DFT results

formula, symmetry, case, experiment, method, remark, result
herzenbergite (tin monosulfide), -, 1.5 GPa, "SnS (orthorhombic, Pnma) at ambient pressure: smallest direct gap = 1.3 eV (bulk)", r2SCAN50, -, theoretical lowest direct bandgap 3.343 eV
AgCaSeI, R-3m, -, -, r2SCAN-L, doubtful: it includes the strain energy of another functional's geometry, ΔE_f -1.3 eV/atom
ZnMg₃S₄, I-42m, in the Mg₃ZnSe₄ lattice, -, DSH, -, theoretical lowest direct bandgap 4.343 eV
Ga₅In₃P₂As₆, R3m, -, -, LDA, doubtful: it includes the strain energy of another functional's geometry, ΔE_f -0.3 eV/atom
PdAgSrGe₂, I-4m2, -, -, PBEsol, -, "C33 128.6 GPa; C44 40.67 GPa; isotropically averaged Drude plasma energy 5.351 eV; intraband plasma frequency ω_p (E ∥ ab) 4.827 eV; bare c-axis plasma frequency ω_p,c 6.270 eV; mean ρ_0 × λ over crystal directions 12.68 10⁻¹⁶ Ω m²"
WMoSe3Te, P3m1, -, -, r2SCAN+D3(BJ), without LO-TO splitting, highest Γ-point phonon frequency 330 cm-1
IrNi, Pmmn, on the lattice of IrRh, -, BEEF-vdW, -, electronic DOS in a window of about ±0.2 eV centered on the Fermi energy 1.673 states/eV per atom; mean magnitude of the group velocity on the Fermi surface 2.228 10⁵ m/s
hexagonal iron germanide, -, -, FeGe (P213): volume = 12.89 Å³/atom (diffraction), LDA, -, volume 13 Å^3/atom
CrMgH₆, R-3, -, -, PBEsol, -, ΔE_f 0.2 eV/atom
Ti₄W₂C₅Si, P3m1, -, -, AM05, -, electronic DOS in a window of about ±0.4 eV centered on the Fermi energy 0.542 states/eV per atom
Nb₄C₂SiSn, P-6m2, in the Hf₄C₂SiSn lattice, -, MS2, -, electronic DOS in a window of about ±0.2 eV centered on the Fermi energy 0.527 states/eV per atom
CsIF₆ (cesium hexafluoroiodate(V)), R-3, -, -, r²SCAN, -, ε_∞ (isotropic average) 2.336; static refractive index n(0) averaged over directions 1.528; double refraction (n_e − n_o) 0.022
Sb₃O₄I, P4/mmm, -, -, MACE-MPA-0 (machine-learned potential), -, volume 18 Å^3/atom
InYSTe, R3m, -, -, optB86b-vdW, -, volume 30 Å^3/atom
CuTi₃N₂, P6₃/mmc, in the Ti₃ZnN₂ lattice, -, LDA, -, electronic DOS in a window of about ±0.4 eV centered on the Fermi energy 0.651 states/eV per atom
Nb₃Ta₃As₃Sb₂P, C2, -2.25% biaxial (001) strain at constant perpendicular cell length, -, PBEsol, -, E_strain 25.91 meV/atom; avg. in-plane stress (+ = tension) -10.80 GPa
RbKTeSe, P3m1, -, -, r²SCAN, -, theoretical E_gap 0.7 eV
ScSbS₂, P1, in the ScBiS₂ lattice, -, HSE06, -, theoretical E_gap 1.7 eV
RuZr₂Si₂, Immm, "+1% [001] uniaxial strain, lateral dimensions fixed", -, PET-OMat-S (machine-learned potential), -, lowest optical phonon frequency at Γ (imaginary shown as negative) 147.7 cm-1
zinc-blende boron phosphide, F-43m, "ε_[001] = -2.4%, uniaxial", "unstrained BP (zinc blende, F-43m): highest zone-centre phonon = 794 cm⁻¹ (300 K, Raman scattering)", r²SCAN, without LO-TO splitting, highest Γ-point phonon frequency 834 cm-1
SnSi5C2, Amm2, -, -, HSE06, -, lowest optical phonon frequency at Γ (imaginary shown as negative) 94.28 cm-1
Pt₂Ir₂Ca₄C₃N, Fmmm, -, -, PBEsol, without LO-TO splitting, highest Γ-point phonon frequency 994 cm-1
TaZrC, P2₁/m, -, -, r²SCAN, -, "crystallographic density D_x 10.26 g/cm³; mean NN distance 2.225 Å; unit-cell edge length a 5.142 Å; lattice constant b 3.183 Å; c-axis lattice parameter 5.621 Å; ∠(a, c) of the conventional cell 91.58 degrees"
zinc-blende beryllium telluride, -, (111)-plane biaxial strain: +1%, unstrained BeTe (F-43m): smallest direct gap = 4.1 eV (298 K), GLLB-SC, -, theoretical lowest direct bandgap 4.749 eV
TiMo₂S₃Se₃, P3m1, -, -, rVV10, without LO-TO splitting, highest Γ-point phonon frequency 376 cm-1
Ir2ZnAl, P4/mmm, -, -, HISS+SOC, -, electronic DOS in a window of about ±0.2 eV centered on the Fermi energy 0.173 states/eV per atom
SiSnO₄, Cmmm, -, -, r²SCAN, without LO-TO splitting, highest Γ-point phonon frequency 858 cm-1
YLaAg, Cmcm, -, -, PET-MAD-S 1.6 (machine-learned potential), -, lowest optical phonon frequency at Γ (imaginary shown as negative) 42.25 cm-1
Fe2Co2NiPt3, Fmmm, -, -, r²SCAN, -, incompressibility 214 GPa
ZrNbMo4, P-3m1, -, -, PBEsol, without LO-TO splitting, highest Γ-point phonon frequency 271 cm-1
SnPbS₂, R-3m, (0001)-plane biaxial strain: +1%, -, CHGNet 0.3.0 (machine-learned potential), -, volume 26 Å^3/atom
Na2InSbI6, R3, -, -, PBEsol, doubtful, total (electronic + ionic) dielectric constant 19